SnSi₂Ge₃ (space group Imm2, no. 44) (+2.4% isotropic strain within the (001) plane) was studied in HSE06 hybrid DFT (remark: doubtful: the step to a band edge, which was taken from another method's bands, may not hold here), where its calculated E_g^dir equals 0.693 eV.
ordered In₀.₂₅Ga₀.₇₅Se₀.₇₅S₀.₂₅ (space group P3m1, no. 156) (under an applied pressure of 4.5 GPa) was studied in GW (G0W0@PBEsol), where its calculated E_g^dir equals 1.509 eV.
A sheet of InCl3 was studied in HSE06@PBE, where its calculated E_g^dir equals 5.343 eV.
Within GW (G0W0@PBE), ordered MgS₀.₅Te₀.₅ (space group P3m1, no. 156) (-2.4% isotropic strain within the (11-20) plane) is found to have a calculated E_g^dir of 2.678 eV.
Within PBE0, ordered CdSe₀.₅Te₀.₅ (space group R3m, no. 160) is found to have a calculated E_g^dir of 1.661 eV.
CGeSi₁₄ (space group P-42m, no. 111) was studied in AM05 (remark: doubtful: the gap is so narrow that the bands may be crossed or inverted), where its calculated E_g^dir equals 0.192 eV.
tetragonal K₂SnBr₆ (space group P4/mnc, no. 128) (-1.2% isotropic strain within the (001) plane) was studied in PBE0@PBE, where its calculated E_g^dir equals 3.353 eV.
AlB₇P₈ (space group Pmm2, no. 25) was studied in HSE03, where its calculated E_g^dir equals 0.987 eV.
Zn2GaAl3O8 (space group R-3m) was studied in HSE06 hybrid DFT, where its calculated E_g^dir equals 5.488 eV.
Within DFT (PBE), CuSbCl₄ (space group C2/m, no. 12) is found to have a calculated E_g^dir of 0.631 eV.
GaAlN2 (space group Pmn21) (+1.6% biaxial strain in the (001) plane, other dimensions held) was studied in r2SCAN meta-GGA, where its calculated E_g^dir equals 3.148 eV.
Within HSE06@PBE, ordered Mg₀.₅Zn₀.₅O (space group P-6m2, no. 187) (-1% isotropic strain within the (10-10) plane) is found to have a calculated E_g^dir of 3.851 eV. Measurements on Mg0.5Zn0.5O (alloy, P63mc) find a band gap of 4.5 eV (film).
YScGaN₃ (space group Imm2, no. 44) was studied in r2SCAN meta-GGA, where its calculated E_g^dir equals 2.015 eV.
Within HSE06 hybrid DFT, LiBiO₃ (space group P2₁/c, no. 14) is found to have a calculated E_g^dir of 1.937 eV. Experiment gives LiBiO3 (Pccn) a band gap of 1.63 eV.
Si₂GeO₆ (space group C222, no. 21) (+3% isotropic strain within the (001) plane) was studied in DFT (PBE), where its calculated E_g^dir equals 4.456 eV.
Within r2SCAN+D3(BJ), InS (space group C2/m, no. 12) is found to have a calculated E_g^dir of 1.840 eV. In the lab, InS (β, orthorhombic) shows a smallest direct gap of 2.58 eV.